At the hybrid DFT (HSE06) level, rock-salt ZrN (Fm-3m) (-1.6% biaxial strain in the (111) plane) shows a theoretical band-gap energy of 0.00 eV. Measurements on unstrained ZrN (Fm-3m) find a band gap of 0 eV (a metal, no gap). According to r²SCAN+rVV10, Au₅Ni (Cmmm) has a V/N of 16.1 Å3/atom. At the DFT (r2SCAN) level, MgInAlTe4 (I-4) shows an effective mass of electrons of 0.44 m0. According to hybrid DFT (HSE06), CdNSc₃ (Pm3̄m) (on the lattice of MgSc3N) (remark: without LO-TO splitting) has a highest-frequency Γ mode without LO–TO splitting of 405 cm^-1. At the DFT (r2SCAN) level, Cr3FeAl4 (P4/mmm) (remark: not the ground state) shows a V/N of 13.6 Å3/atom. At the DFT (PBEsol) level, Ge₂O₇Y₂ (P2₁/m) shows a frequency of the highest optical mode at Γ in the computed cell of 855.1 cm^-1. At the OFR2 level, HfIrRuY (I4/mmm) (remark: doubtful: it includes the strain energy of another functional's geometry) shows a formation enthalpy of -0.78 eV atom⁻¹. At the evGW0@r²SCAN level, K₂PtS₂ (Cmc2₁) (at 3 GPa) shows a theoretical band-gap energy of 3.01 eV. According to hybrid DFT (HSE06), AuPbSb (F-43m) has a bulk modulus K of 67 GPa. According to TM, PbSc (Cmcm) has a mean density of states in a window of roughly ±0.2 eV centred on EF of 0.621 states/eV per atom and a Fermi-surface average of vF of 4.197 10⁵ m/s. According to B3LYP, Cu2SOH2 (Pmn21) has a theoretical band-gap energy of 2.91 eV. According to DFT (PBEsol), HgMgSe₂ (I4̄2d) (remark: doubtful) has a c-axis lattice thermal conductivity at 300 K of 1.101 W/m·K.